First-principles data

compound; symmetry; case; method; remark; result; expt.
cesium arsenide (Cs₃As); Fm-3m, cubic; at 2 GPa; DFT (LDA); -; "lattice constant a 8.248 Å; density 5.607 g/cm³; mean distance to the nearest neighbour 3.572 Å"; -
rock-salt NaCl; -; -; DFT (LDA); without LO-TO splitting; top optical phonon 195 cm-1; NaCl (Fm-3m): highest zone-centre phonon 164 cm⁻¹ (film, far-infrared transmission)
Hg3Sb; Pmmm; -; DFT-PBEsol; -; "density of states within about 0.2 eV of the Fermi level 0.423 states/eV per atom; mean Fermi velocity 9.193 10⁵ m/s"; -
TiWS₂Se₂; -; sheet; DFT (LDA); -; calculated band gap 0.00 eV; -
alpha-GeTe; R3m; +0.8% biaxial strain in the (0001) plane; PET-MAD-S 1.6 (machine-learned potential); -; lowest optical phonon at the zone centre (negative if imaginary) 104.4 cm⁻¹; -
1T-HfS₂; P-3m1, trigonal; +2.25% shear strain between [1-100] and [11-20]; PET-OMAD-S+D3(BJ) (machine-learned potential); -; lowest optical phonon at the zone centre (negative if imaginary) 152.8 cm⁻¹; -
ScGe₂SbS₅; -; sheet, +2% uniaxial strain along a shortest lattice vector; DFT-HSE06; doubtful; ionization energy 6.88 eV; -
indium gallium aluminum antimonide (In₂GaAlSb₄); P3m1, trigonal; -; PET-OMat-S (machine-learned potential); -; "shear modulus (Hill average) 20.74 GPa; Young's modulus (Hill average) 53.06 GPa; elastic constant C11 69.20 GPa; elastic constant C12 29.06 GPa; elastic constant C13 20.58 GPa; elastic constant C33 81.84 GPa"; -